- Fe3Ge (iron germanide) (space group Pm-3m), -2% axial strain in the [111] direction: HSE volume 12.7 Å³/atom; vs measured: unstrained Fe3Ge (P63/mmc): volume 12.21 Å³/atom (diffraction)
- Au2Cs6IBr3 (space group C2): r2SCAN+D4 (remark: doubtful: it includes the strain energy of another functional's geometry) energy of formation -1.48 eV/atom
- Nb2WMo intermetallic (space group P4mm): PET-MAD-S 1.6 (machine-learned potential) shear modulus (Hill average) 59.31 GPa, Young's modulus (Hill average) 157.7 GPa, elastic constant C11 258.8 GPa, elastic constant C12 105.6 GPa, elastic constant C13 108.3 GPa, elastic constant C33 229.3 GPa
- Pb2Si3Ge3 (space group Cm): GGA-PBEsol shear modulus (Hill average) 31.04 GPa, Young's modulus (Hill average) 78.78 GPa, highest zone-centre vibration of the computed cell 386.0 cm⁻¹, energy of mixing from PbSi3 and PbGe3 in the C2/m structure 14.17 meV/atom, Poisson's ratio (Hill average) 0.269, longitudinal speed of sound in a polycrystal 4.101 km/s
- MgInAlTe4 (space group I-4), +2% uniaxial strain along [100], other dimensions held: GGA-PBEsol (remark: without LO-TO splitting) top optical phonon 315 cm-1
- B2PAs (space group P-4m2), (100) biaxial strain, ε = -1.5%: optB86b-vdW calculated band gap 0.94 eV
- Hg4MgSeTe4 (space group Imm2): GAM shear modulus (Hill average) 12.05 GPa, Young's modulus (Hill average) 31.68 GPa, Poisson's ratio (Hill average) 0.314, longitudinal speed of sound in a polycrystal 2.648 km/s, transverse speed of sound in a polycrystal 1.379 km/s, elastic Debye temperature 137.7 K
- Tl2ICl (space group Amm2), (001) biaxial strain, ε = -1%: rVV10 strain normal to the (001) plane 0.502 %
- FeIrCu2 (space group P4mm): PET-OMat-S (machine-learned potential) (remark: not the ground state; without LO-TO splitting) top optical phonon 260 cm-1
- Ag2HgGeS3Te (space group Cm), +1.5% biaxial strain in the (001) plane: optPBE-vdW (remark: without LO-TO splitting) top optical phonon 329 cm-1
- K5AuI4 (potassium gold iodide) (space group C2/m): BLYP (remark: doubtful: it includes the strain energy of another functional's geometry) energy of formation -1.41 eV/atom
- Mg4Bi2O (magnesium bismuth oxide) (space group I4/mmm): LDA energy of formation -0.98 eV/atom
- AgSn intermetallic (space group P2_1/m): LDA lowest optical phonon at the zone centre (negative if imaginary) 50.31 cm⁻¹
- In3BSb4 (space group I-42m): MACE-MPA-0 (machine-learned potential) volume 30.9 Å³/atom
- Cu2ZnGeTe3Se (space group P1): r²SCAN highest zone-centre vibration of the computed cell 226.3 cm⁻¹, energy of mixing from Cu2ZnGeTe4 and Cu2ZnGeSe4 in the I-4 structure 11.06 meV/atom
- PdFeOTe (space group P4/nmm): mBEEF (remark: doubtful: it relaxed to a cell whose proportions differ from the given one's by over 8%) net moment 1.07 μB/atom